Calculated properties

Pb2NiF6 (I4/mmm) by r2SCAN+U => maximum atomic magnetic moment μ_max 1.72 μ_B, Js 0.00 T, ferromagnetic stabilization energy relative to the lowest competing magnetic order -57 meV per magnetic atom
TiFeSi (titanium iron silicide) (Ima2, #46) by BEEF-vdW (remark: the magnetic order is undecided) => maximum atomic magnetic moment μ_max 1.18 μ_B, Js 0.04 T, modulus of the electron spin polarization P(EF) 15 %, ferromagnetic stabilization energy relative to the lowest competing magnetic order 2 meV per magnetic atom
Th₂VN₃ (thorium vanadium nitride) (Immm, #71) by r2SCAN => maximum atomic magnetic moment μ_max 1.25 μ_B, Js 0.00 T, modulus of the electron spin polarization P(EF) 0.0 %, ferromagnetic stabilization energy relative to the lowest competing magnetic order -83.5 meV per magnetic atom
A-site-ordered perovskite Co₂LaBaO₆ by r2SCAN+U => maximum atomic magnetic moment μ_max 2.70 μ_B, Js 0.00 T, modulus of the electron spin polarization P(EF) 0.0 %, ferromagnetic stabilization energy relative to the lowest competing magnetic order -70 meV per magnetic atom [lab value: saturation moment per atom = 0.4 μB (5 K, SQUID magnetometry)]